Compound, Symmetry, System, Functional, Volume per atom [Å3/atom], experiment
ordered Ga0.5Al0.5As0.5Sb0.5, "P3m1, trigonal", uniaxial strain ε = +1.2% along [1-100], PBE+D3, 27, -
wurtzite magnesium selenide, "P6_3mc, hexagonal", -, PBEsol, 26, -
LaHO2, "P2_1/m, monoclinic", under biaxial strain of -3% in the (001) plane, r2SCAN, 13, -
rhombohedral germanium telluride, -, -, LDA, 26, GeTe (Fm-3m): volume = 27.27 Å³/atom (diffraction)
ordered PbS0.25Se0.375Te0.375, "Pmm2, orthorhombic", uniaxial strain ε = +2% along [001], GFN1-xTB (tight binding), 28, -
PbGeCSi, "R3m, rhombohedral", -, revPBE, 19, -
TiSn, "P6_3/mmc, hexagonal", -, PBEsol, 26, -
NiAgCu, "P3m1, trigonal", -, PET-OMat-S (machine-learned potential), 13, -
CrTiCN, Cm, +1.2% uniaxial strain along [010], PBE, 9, -
ordered Ge0.375Si0.625, "P3m1, trigonal", under biaxial strain of -0.5% in the (0001) plane, PBEsol, 21, -
HfTa2NbC4, "P2/m, monoclinic", -, r2SCAN, 11, -
ZrSi3O8, "Fmm2, orthorhombic", uniaxial strain ε = -2% along [001], PET-MAD-S 1.6+D3(BJ) (machine-learned potential), 20, -
nickel oxide, "P4_2/mmc, tetragonal", -, PBEsol, 10, NiO (Fm-3m): volume = 9.11 Å³/atom (diffraction)
BaSnO2Te, "P4/mmm, tetragonal", -, MACE-MPA-0 (machine-learned potential), 24, -
matlockite-type BaFI, "P4/nmm, tetragonal", -, PBEsol, 28, volume = 28.74 Å³/atom (diffraction)
1T-titanium diselenide, -, external pressure of 2 GPa, PBE+D3(BJ), 20, TiSe2 (P-3m1) at ambient pressure: volume = 21.60 Å³/atom (diffraction)
B2NP, "R3m, rhombohedral", under biaxial strain of +1.6% in the (11-20) plane, GFN1-xTB (tight binding), 9, -
tetragonal tungsten disilicide, -, -, PET-OMat-S (machine-learned potential), 14, volume = 13.48 Å³/atom (diffraction)
Ni4ZnO5, "Immm, orthorhombic", under biaxial strain of -1.5% in the (001) plane, PBEsol, 9, -
NbZr2Mo3N6, "P3m1, trigonal", -, MACE-MPA-0 (machine-learned potential), 11, -
ordered K0.5Li0.5NbO3, "R32, rhombohedral", external pressure of 6 GPa, PBEsol, 11, -
tantalum, "Im-3m, cubic", -, PET-OMat-S (machine-learned potential), 18, volume = 18.06 Å³/atom (diffraction)
cubic barium stannate, -, -, PBEsol, 14, volume = 13.87 Å³/atom (diffraction)
BaCuB2O5, "C2, monoclinic", under biaxial strain of +3% in the (001) plane, PBE, 14, unstrained BaCuB2O5 (C2): volume = 13.04 Å³/atom (diffraction)
CrFeNi2, "Pmmm, orthorhombic", -, MEAM (force field), 11, -
CsCl-type LiHg, "Pm-3m, cubic", -, MACE-MPA-0 (machine-learned potential), 18, volume = 17.76 Å³/atom (diffraction)
In2Al2NAs3, Pm, -, WC, 22, -
wurtzite aluminum nitride, "P6_3mc, hexagonal", uniaxial strain ε = +1% along [1-100], PBEsol, 11, unstrained AlN (P63mc): volume = 10.43 Å³/atom (diffraction)
Si3Ge2C3, "Cmm2, orthorhombic", under biaxial strain of -1.5% in the (001) plane, GFN1-xTB (tight binding), 14, -
double perovskite Sr2NiTeO6, C2/m, -, PET-OMat-S (machine-learned potential), 13, volume = 12.33 Å³/atom (diffraction)
SrCu2O3, "Cmmm, orthorhombic", under biaxial strain of -1% in the (001) plane, RPBE, 14, -
ordered Mg0.5Zn0.5SnO3, "R3, rhombohedral", under biaxial strain of +1.2% in the (0001) plane, PBEsol, 12, -